Within r2SCAN+D4, O<sub>4</sub>N<sub>3</sub>H<sub>9</sub>S<sub>2</sub> (space group No. 1) (no spin) is found to have a volume per atom of 9.8 A^3/atom. Within r²SCAN, Cu<sub>2</sub>PtSe<sub>6</sub> (space group No. 58) is found to have a volume per atom of 20.0 A^3/atom. Within HSE, TlSO₂Cl (space group P2₁) is found to have a volume per atom of 27.3 A^3/atom. ordered Ba<sub>0.75</sub>Sr<sub>0.25</sub>B<sub>2</sub>O<sub>4</sub> (space group No. 30) was studied in r2SCAN+rVV10, where its volume per atom equals 13.4 A^3/atom. Hf<sub>2</sub>Zr<sub>2</sub>Al<sub>3</sub> (space group No. 191) (no spin) was studied in r²SCAN, where its volume per atom equals 19.3 A^3/atom. CoIr<sub>3</sub>Be<sub>3</sub> (space group No. 148) was studied in r²SCAN, where its volume per atom equals 10.9 A^3/atom. Within r²SCAN, LaCuNb<sub>2</sub>O<sub>7</sub> (space group No. 123) is found to have a volume per atom of 16.0 A^3/atom. Co2NiRh (space group I-4) was studied in r²SCAN, where its volume per atom equals 11.7 A^3/atom. Ba<sub>2</sub>LaBiO<sub>6</sub> (space group No. 12) was studied in r2SCAN+rVV10, where its volume per atom equals 16.9 A^3/atom. Within r2SCAN+rVV10, Cs<sub>3</sub>As (tricesium arsenide) (space group No. 176) is found to have a volume per atom of 50.8 A^3/atom. Experiment gives Cs3As (P63cm) a volume of 46.77 Å³/atom (293 K, diffraction). Within r2SCAN+rVV10, Th<sub>8</sub>C (space group No. 225) is found to have a volume per atom of 29.0 A^3/atom. Within r²SCAN, Ca<sub>2</sub>Zr<sub>3</sub>O<sub>8</sub> (space group No. 12) is found to have a volume per atom of 14.3 A^3/atom. Na4SI2 (space group P-3m1) was studied in HSEsol, where its volume per atom equals 33.0 A^3/atom. Within r²SCAN, SrHgSn (space group No. 186) is found to have a volume per atom of 29.3 A^3/atom. Within r²SCAN, HfZr<sub>2</sub>Si<sub>3</sub>O<sub>12</sub> (space group No. 141) is found to have a volume per atom of 10.9 A^3/atom. α-cristobalite germanium(IV) oxide (space group No. 92) was studied in GGA-PBE, where its volume per atom equals 15.8 A^3/atom. In the lab, GeO2 (P42/mnm) shows a volume of 9.26 Å³/atom (diffraction).